First-principles data

DFT-r2SCAN predicts that Ag2 Al2 S1 Se3 in No. 5 has a volume per atom of 23.6 Å3/atom.
DFT-r2SCAN predicts that Mg1 Rh7 in No. 225 has a volume per atom of 13.9 Å3/atom.
DFT-r2SCAN gives C1 Cu24 Hf18 Si12 in No. 38 (no spin) a volume per atom of 14.8 Å3/atom.
DFT-r2SCAN gives Ba3In2O5Cl2 in I4/mmm a volume per atom of 18.9 Å3/atom. In experiments on it, the volume is 18.64 Å³/atom (diffraction).
DFT-r2SCAN gives Hf1 N24 V47 in No. 8 a volume per atom of 10.4 Å3/atom.
r2SCAN+U gives O6 Sc1 V2 in No. 12 a volume per atom of 10.8 Å3/atom.
r2SCAN+rVV10 gives chalcopyrite AgInTe2 a volume per atom of 33.4 Å3/atom. In experiments on it, the volume is 33.02 Å³/atom (diffraction).
DFT-r2SCAN predicts that Co7 Ni1 Si16 in No. 225 has a volume per atom of 12.5 Å3/atom.